Ni3(BO3)2 [Pnnm] / PBE+D3 (remark: D3 may have made this false) / electronic permittivity: 6.42
Ti2GeC MAX phase [P63/mmc] / HSEsol / elastic constant C33: 336 GPa / elastic constant C44: 143 GPa / elastic constant C66: 121 GPa
RbY(TeO3)2 [Pnma], on the r2SCAN structure / DD-RSH-CAM with spin-orbit coupling / calculated least direct gap: 5.76 eV
cubic boron antimonide / HSE06+D3 / calculated least direct gap: 3.75 eV
Ba2ZnWO6 [Fm-3m] / r²SCAN0 / volume: 13.2 Å³/atom; vs experiment: volume 13.37 Å³/atom (diffraction)
cyanospinel potassium tetracyanocadmate / rVV10 / volume: 23.8 Å³/atom; vs experiment: volume 24.06 Å³/atom (diffraction)
L21 Pd2ZrAl / BEEF-vdW / energy of formation: -0.77 eV/atom
Ca2Ta2O7 (calcium pyrotantalate) [C2] / DFT (PBEsol) (remark: of the electrons alone, at long wavelengths) / refractive index: 2.17 / birefringence: 0.0143
stannite-type copper cobalt tin sulfide / PBE+U / spin moment of Co: 2.36 μB
rock-salt RbI [Fm-3m] / revPBE+D3 / volume: 50.3 Å³/atom; vs experiment: volume 49.47 Å³/atom (diffraction)
L12 ZrRh3 / revPBE+D3 / isotropic shear modulus: 132 GPa / isotropic Young's modulus: 335 GPa / isotropic Poisson's ratio: 0.266 / elastic constant C11: 360 GPa / elastic constant C12: 178 GPa / elastic constant C13: 178 GPa
BaSn5 [P6/mmm] / PBE+D3 / lattice constant a: 5.368 Å / lattice constant c: 7.037 Å; vs experiment: a = 5.37, c = 7.097 Å (hexagonal, single crystal, 300 K, single-crystal X-ray diffraction)
rock-salt yttrium monosulfide [Fm-3m] / hybrid DFT (HSE06) / isotropic shear modulus: 47.4 GPa / isotropic Young's modulus: 123 GPa / isotropic Poisson's ratio: 0.297 / elastic constant C11: 244 GPa / elastic constant C12: 30.0 GPa / elastic constant C13: 30.0 GPa; vs experiment: shear modulus 48.88 GPa (single crystal, isotropic average of ultrasonic single-crystal elastic constants), Young's modulus 125.5 GPa (single crystal, isotropic average of ultrasonic single-crystal elastic constants), Poisson's ratio 0.284 (NaCl type, polycrystal), C11 250 GPa, C12 20 GPa
K2AgVS4 [Fddd], on the r2SCAN+rVV10 structure / B3LYP / calculated least direct gap: 2.77 eV
Cs2Hg3I8 [Cm] / optB86b-vdW / energy of formation: -0.69 eV/atom
alpha-germanium telluride / r²SCANh / calculated least direct gap: 1.21 eV